r²SCAN run on Co2Sc3Ge3 in Cmcm, -2% biaxial strain in the (001) plane finished: lattice parameter a = 3.929 Å, cell length b = 9.653 Å, c-axis length = 13.45 Å, density = 6.125 g/cm³, mean nearest-neighbour distance = 2.490 Å, shortest Ge–neighbor distance in the first coordination shell = 2.286 Å [experiment: Co2Sc3Ge3 (Cmcm): a = 4.078, b = 9.93, c = 13.243 Å (diffraction, on the paper's own axes)]
PBE+U run on CsNi2F6 in Fd-3m finished: lattice parameter a = 10.30 Å
GGA-PBE run on Ge5Si2C3 in R3m finished: lattice parameter a = 3.470 Å, c-axis length = 44.66 Å, density = 4.873 g/cm³, mean nearest-neighbour distance = 2.068 Å, shortest Si–neighbor distance in the first coordination shell = 1.891 Å, distance from silicon to the furthest atom in its first coordination sphere = 2.070 Å
GGA-PBE run on ZnCdPb6Se8 in P2/m finished: lattice parameter a = 7.336 Å, cell length b = 4.349 Å, c-axis length = 14.29 Å, density = 7.626 g/cm³, mean nearest-neighbour distance = 2.867 Å, conventional unit-cell parameter β = 101.4 °
GGA-PBE run on Mo2Re2TaP5 in Amm2, at 2.5 GPa finished: lattice parameter a = 3.171 Å, cell length b = 3.255 Å, c-axis length = 28.16 Å, density = 10.29 g/cm³, mean nearest-neighbour distance = 2.451 Å, shortest Ta–neighbor distance in the first coordination shell = 2.488 Å
GGA-PBEsol run on iridium oxide in P42/mnm, at 2 GPa finished: lattice parameter a = 4.472 Å, c-axis length = 3.161 Å, density = 11.78 g/cm³, mean nearest-neighbour distance = 1.954 Å, shortest Ir–neighbor distance in the first coordination shell = 1.954 Å, distance from iridium to the furthest atom in its first coordination sphere = 1.990 Å [experiment: IrO2 (P42/mnm) at ambient pressure: density = 11.7 g/cm³; IrO2 (rutile, P42/mnm) at ambient pressure: a = 4.49, c = 3.14 Å]
GGA-PBE run on Ti4Ni4Ge7 in I4/mmm finished: lattice parameter a = 12.95 Å, c-axis length = 5.111 Å
PBE+D3(BJ) run on ZrHfBr4Cl4 in P2 finished: lattice parameter a = 6.342 Å, cell length b = 7.659 Å, c-axis length = 6.455 Å, density = 4.029 g/cm³, mean nearest-neighbour distance = 2.465 Å, conventional unit-cell parameter β = 106.1 °
r²SCAN run on Ti2ZrPb3O9 in Cmmm, at 4.5 GPa finished: lattice parameter a = 5.631 Å, cell length b = 16.88 Å, c-axis length = 4.006 Å, density = 8.310 g/cm³, mean nearest-neighbour distance = 2.086 Å, shortest Pb–neighbor distance in the first coordination shell = 2.538 Å
r2SCAN+rVV10 run on MgCdCu2O4 in P4mm, at 2.5 GPa finished: lattice parameter a = 3.870 Å, c-axis length = 6.376 Å, density = 5.700 g/cm³, mean nearest-neighbour distance = 1.979 Å, shortest Mg–neighbor distance in the first coordination shell = 1.935 Å, distance from magnesium to the furthest atom in its first coordination sphere = 1.935 Å
GGA-PBEsol run on Al2Ni in I4/mmm finished: lattice parameter a = 3.145 Å, c-axis length = 7.972 Å, density = 4.745 g/cm³, mean nearest-neighbour distance = 2.527 Å, shortest Al–neighbor distance in the first coordination shell = 2.514 Å, distance from aluminum to the furthest atom in its first coordination sphere = 2.729 Å
GGA-PBEsol run on Al2GaIn3Sb6 in P-4m2 finished: lattice parameter a = 4.488 Å, c-axis length = 18.89 Å, density = 5.230 g/cm³, mean nearest-neighbour distance = 2.712 Å, shortest Sb–neighbor distance in the first coordination shell = 2.678 Å, distance from antimony to the furthest atom in its first coordination sphere = 2.804 Å
GGA-PBE run on NiCr4Zr9 in P63/mmc finished: lattice parameter a = 8.707 Å, c-axis length = 8.015 Å
GGA-PBEsol run on L10 PtPd in P4/mmm, -1% biaxial strain in the (001) plane finished: lattice parameter a = 2.724 Å, c-axis length = 3.955 Å, density = 17.06 g/cm³, mean nearest-neighbour distance = 2.724 Å, shortest Pt–neighbor distance in the first coordination shell = 2.724 Å, distance from platinum to the furthest atom in its first coordination sphere = 2.761 Å
GGA-PBEsol run on GaAlAs2 in P3m1, -1% biaxial strain in the (0001) plane finished: lattice parameter a = 3.971 Å, c-axis length = 6.632 Å, density = 4.521 g/cm³, mean nearest-neighbour distance = 2.444 Å, shortest Ga–neighbor distance in the first coordination shell = 2.448 Å, distance from gallium to the furthest atom in its first coordination sphere = 2.467 Å
GGA-PBEsol run on ZrTiBa2O6 in P4/mmm finished: lattice parameter a = 4.106 Å, c-axis length = 8.141 Å, density = 6.169 g/cm³, mean nearest-neighbour distance = 2.175 Å, shortest Ba–neighbor distance in the first coordination shell = 2.832 Å, distance from barium to the furthest atom in its first coordination sphere = 2.951 Å
GGA-PBE run on B3 aluminum phosphide finished: lattice parameter a = 5.505 Å, density = 2.307 g/cm³, mean nearest-neighbour distance = 2.384 Å, shortest Al nearest-neighbor distance = 2.384 Å [experiment: a = 5.463 Å (cubic), density = 2.4 g/cm³ (cubic, 300 K)]
GGA-PBEsol run on Ti3HfSi4 in Pm, -1.5% uniaxial strain along [100] finished: lattice parameter a = 4.959 Å, cell length b = 3.663 Å, c-axis length = 6.595 Å, density = 6.022 g/cm³, mean nearest-neighbour distance = 2.482 Å, shortest Hf–neighbor distance in the first coordination shell = 2.580 Å
rev-vdW-DF2 run on CdTeMoO6 in P-421m finished: lattice parameter a = 5.301 Å, c-axis length = 9.058 Å, density = 5.637 g/cm³, mean nearest-neighbour distance = 1.880 Å, shortest Mo–neighbor distance in the first coordination shell = 1.730 Å, distance from molybdenum to the furthest atom in its first coordination sphere = 1.869 Å [experiment: a = 5.284 Å (tetragonal), density = 5.59 g/cm³ (tetragonal, directly measured density)]
GGA-PBEsol run on CrAgSeTe in R3m, -3% biaxial strain in the (0001) plane finished: lattice parameter a = 4.174 Å, c-axis length = 20.57 Å, density = 5.882 g/cm³, mean nearest-neighbour distance = 2.443 Å, shortest Te–neighbor distance in the first coordination shell = 2.618 Å, distance from tellurium to the furthest atom in its first coordination sphere = 2.740 Å
GGA-PBEsol run on Sn5Ge in F222, -1% biaxial strain in the (001) plane finished: lattice parameter a = 3.083 Å, cell length b = 7.979 Å, c-axis length = 24.51 Å, density = 7.338 g/cm³, mean nearest-neighbour distance = 2.920 Å, shortest Ge–neighbor distance in the first coordination shell = 2.833 Å
GGA-PBE run on MnFeNi6 in P4/mmm, +2.4% biaxial strain in the (110) plane finished: lattice parameter a = 3.577 Å, c-axis length = 7.282 Å, density = 8.254 g/cm³, mean nearest-neighbour distance = 2.483 Å, shortest Ni–neighbor distance in the first coordination shell = 2.483 Å, distance from nickel to the furthest atom in its first coordination sphere = 2.576 Å
GGA-PBE run on GaY3N4 in P3m1, at 8 GPa finished: lattice parameter a = 3.814 Å, c-axis length = 9.724 Å, density = 5.319 g/cm³, mean nearest-neighbour distance = 2.164 Å, shortest Ga–neighbor distance in the first coordination shell = 2.011 Å, distance from gallium to the furthest atom in its first coordination sphere = 2.011 Å
GGA-PBE run on Zn2SeTe in R3m finished: lattice parameter a = 4.210 Å, c-axis length = 20.60 Å, density = 5.314 g/cm³, mean nearest-neighbour distance = 2.529 Å, shortest Zn nearest-neighbor distance = 2.477 Å